With PBE, we obtain for AsTe [Fm-3m] (+1.6% uniaxial strain along [111]) a cell volume per atom of 26.0 Å3/atom.
Calculations on monoclinic Ge7Si9 [Pm] (-2.4% equibiaxial strain in (010)) with Tersoff (force field) yield a cell volume per atom of 20.4 Å3/atom.
With SevenNet-0+D3(BJ) (machine-learned potential), we obtain for BC2N [Pmm2] a cell volume per atom of 5.9 Å3/atom.
With PET-OMat-S (machine-learned potential), we obtain for rock salt BiSe (at a pressure of 3 GPa) a cell volume per atom of 28.2 Å3/atom. When BiSe (Fm-3m) at ambient pressure is measured, the volume is 26.87 Å³/atom (diffraction).
Calculations on orthorhombic AlGaY2N4 [Pmm2] with LDA yield a cell volume per atom of 13.2 Å3/atom.
Calculations on LaOBiTe2 [P4/nmm] with SevenNet-l3i5+D3(BJ) (machine-learned potential) yield a cell volume per atom of 28.3 Å3/atom.
Calculations on LaAl4 [I4/mmm] with revPBE yield a cell volume per atom of 21.5 Å3/atom.
Calculations on α-PbO2-type GeO2 with PBE yield a cell volume per atom of 9.6 Å3/atom. When GeO2 (P42/mnm) is measured, the volume is 9.22 Å³/atom (diffraction).
Calculations on cubic ReScSr2O6 [Fm-3m] (+0.75% equibiaxial strain in (001)) with SevenNet-l3i5 (machine-learned potential) yield a cell volume per atom of 13.4 Å3/atom.
Calculations on rhombohedral Sb2Te3 [R-3m] (at a pressure of 4.5 GPa) with PBE+D3(BJ) yield a cell volume per atom of 28.9 Å3/atom. Measurements on Sb2Te3 (R-3m) at ambient pressure find a volume of 31.24 Å³/atom (diffraction).
Calculations on AuCu3-type Ga3Sc with PET-OMAD-S (machine-learned potential) yield a cell volume per atom of 16.5 Å3/atom. As measured, it has a volume of 17.17 Å³/atom (diffraction).
Calculations on CaCdZnSb2 [P3m1] (+2% biaxial strain in the (0001) plane) with PBEsol yield a cell volume per atom of 27.0 Å3/atom.
With PBE+D3(BJ), we obtain for 3R-WS2 [R3m] (-1.6% uniaxial strain along [11-20]) a cell volume per atom of 17.2 Å3/atom. Measurements on unstrained WS2 (R3m) find a volume of 17.74 Å³/atom (diffraction).
With rev-vdW-DF2, we obtain for monoclinic Ge4SSe2Te [Cm] a cell volume per atom of 24.1 Å3/atom.
With PET-MAD-S 1.6 (machine-learned potential), we obtain for marcasite FeS2 [Pnnm] (+2% equibiaxial strain in (001)) a cell volume per atom of 13.9 Å3/atom. As measured, unstrained FeS2 (Pnnm) has a volume of 13.61 Å³/atom (diffraction).
Calculations on In2GaAs2Sb [P3m1] with PET-MAD-S 1.6 (machine-learned potential) yield a cell volume per atom of 28.6 Å3/atom.
Calculations on Nb2WMoS8 [Pmm2] with GFN1-xTB (tight binding) (remark: doubtful: this method may have relaxed the cell to another structure than the given one) yield a cell volume per atom of 16.8 Å3/atom.
Calculations on tetragonal Mg3Cd2O5 [I-4m2] with PBE yield a cell volume per atom of 14.2 Å3/atom.
Calculations on RuAs [Pnma] (-2% uniaxial strain along [001]) with PET-OMat-S (machine-learned potential) yield a cell volume per atom of 15.6 Å3/atom.
With PBE, we obtain for cubic Ga3Ir4Si [Im-3m] a cell volume per atom of 14.1 Å3/atom.
With MACE-MPA-0 (machine-learned potential), we obtain for SnSi3Ge4 [Amm2] (-1.2% uniaxial strain along [010]) a cell volume per atom of 23.2 Å3/atom.
Calculations on wurtzite GaN with optB88-vdW yield a cell volume per atom of 11.9 Å3/atom. In experiments on GaN (P63mc), the volume is 11.52 Å³/atom (diffraction).
With PBE, we obtain for rock salt SnTe [Fm-3m] a cell volume per atom of 33.4 Å3/atom. Experimentally, it has a volume of 31.11 Å³/atom (diffraction).
With GFN1-xTB (tight binding), we obtain for trigonal SnSi3 [P3m1] a cell volume per atom of 24.1 Å3/atom.
With PBEsol, we obtain for LuYAl2O6 [P4/mmm] (at 4 GPa) a cell volume per atom of 9.6 Å3/atom.
Calculations on GaIn5N6 [Cm] with PBE yield a cell volume per atom of 15.3 Å3/atom.
Calculations on tetragonal HgInNaEu [P4/nmm] with PBE yield a cell volume per atom of 28.2 Å3/atom.
With GFN1-xTB (tight binding), we obtain for cubic Pt [Fm-3m] a cell volume per atom of 17.3 Å3/atom. As measured, Pt (Fm-3m) has a volume of 15.09 Å³/atom (diffraction).
With PBE, we obtain for cubic Laves phase V2Zr a cell volume per atom of 16.6 Å3/atom. When V2Zr (Fd-3m) is measured, the volume is 17.01 Å³/atom (diffraction).
With PET-MAD-S 1.6 (machine-learned potential), we obtain for Si2N2O [Cmc21] (at 20 GPa) a cell volume per atom of 9.9 Å3/atom. Measurements on Si2N2O (Cmc21) at ambient pressure find a volume of 11.76 Å³/atom (diffraction).
Calculations on NbMo2C3 [P-62m] (at 10 GPa) with r2SCAN yield a cell volume per atom of 10.5 Å3/atom.
Calculations on rhombohedral Al2GaInSe6 [R3] (+1.2% equibiaxial strain in (0001)) with PET-OMat-S (machine-learned potential) yield a cell volume per atom of 23.1 Å3/atom.